Computed values

Nb8Mo (space group I4/mmm, no. 139); r²SCAN; mean atomic volume 18 A^3/atom
Rh3Pt (space group I4/mmm, no. 139); GGA-PBEsol; mean atomic volume 14 A^3/atom
Re3SnS4Te4 (space group R3m); r²SCAN; mean atomic volume 25 A^3/atom
ordered Mg0.5Zn0.5Rh2Ga (space group P4/mmm, no. 123), P4/mmm order with 100% unlike pairs; r²SCAN; mean atomic volume 14 A^3/atom
Rh (space group Fm-3m, no. 225), +2.4% uniaxial strain along [111]; GFN1-xTB (tight binding); mean atomic volume 14 A^3/atom [experiment: unstrained Rh (Fm-3m): volume 13.75 Å³/atom (diffraction)]
tetragonal InTe (space group I4/mcm, no. 140); r2SCAN+SOC; mean atomic volume 33 A^3/atom [experiment: InTe (Fm-3m): volume 29.22 Å³/atom (diffraction)]
C10H12Cl2AgN4O2 (space group P-1, no. 2), at 6 GPa; r2SCAN+D3(BJ); mean atomic volume 8 A^3/atom
ordered Zn0.4Cd0.6S0.2Se0.8 (space group Imm2, no. 44); r²SCAN; mean atomic volume 26 A^3/atom
InGa7Se5S3 (space group P3m1), at 4.5 GPa; HSE06+D3; mean atomic volume 22 A^3/atom
ordered Mg0.75Zn0.25S0.75Te0.25 (space group Pm, no. 6); r²SCAN; mean atomic volume 24 A^3/atom
GePBr (space group P63mc, no. 186), at 1 GPa; r2SCAN+D3(BJ); mean atomic volume 22 A^3/atom
MnRuRhGa (space group R3m, no. 160), at 6 GPa; GGA-PBEsol; mean atomic volume 13 A^3/atom